Calculations on Sr6Ni5O15 (R32, No. 155) with r2SCAN+U, Reuss's bound at 300 K yield a Reuss bulk modulus at 300 K by r2SCAN+U of 108.6 GPa.
Calculations on Li2MnSi2O6 (Fdd2, No. 43) with r2SCAN+U, Reuss's bound at 300 K yield a Reuss bulk modulus at 300 K by r2SCAN+U of 70.5 GPa.
With r2SCAN+U, Reuss's bound at 300 K, we obtain for FeCrO3 (R3c, No. 161) a Reuss bulk modulus at 300 K by r2SCAN+U of 215.7 GPa.
Calculations on Cu2O(SeO3) (P213) with r2SCAN+U, Reuss's bound at 300 K yield a Reuss bulk modulus at 300 K by r2SCAN+U of 65.1 GPa. Experimentally, it has a bulk modulus of 74.8 GPa (cubic, quoted from earlier high-pressure experiment).
Calculations on Pb2MoO4 (P-421c, No. 114) with r2SCAN+U, Reuss's bound at 300 K yield a Reuss bulk modulus at 300 K by r2SCAN+U of 40.9 GPa.
Calculations on Pt2TiO6 (P21212, No. 18) with r2SCAN+U, Reuss's bound at 300 K yield a Reuss bulk modulus at 300 K by r2SCAN+U of 219.6 GPa.
With r2SCAN+U, Reuss's bound at 300 K, we obtain for Y2Mo2O7 (I41/a, No. 88) a Reuss bulk modulus at 300 K by r2SCAN+U of 186.8 GPa.
With r2SCAN+U, Reuss's bound at 300 K, we obtain for AlTiSbO6 (P42nm) a Reuss bulk modulus at 300 K by r2SCAN+U of 215.2 GPa.
With r2SCAN+U, Reuss's bound at 300 K, we obtain for CaMn4O5 (I-4) a Reuss bulk modulus at 300 K by r2SCAN+U of 108.5 GPa.
Calculations on AlTi(BO3)2 (R-3) with r2SCAN+U, Reuss's bound at 300 K yield a Reuss bulk modulus at 300 K by r2SCAN+U of 193.6 GPa.
With r2SCAN+U, Reuss's bound at 300 K, we obtain for La2MnTiO6 (P21/c, No. 14) a Reuss bulk modulus at 300 K by r2SCAN+U of 152.3 GPa.
Calculations on Nd7Mn9O28 (Pm) with r2SCAN+U, Reuss's bound at 300 K yield a Reuss bulk modulus at 300 K by r2SCAN+U of 177.9 GPa.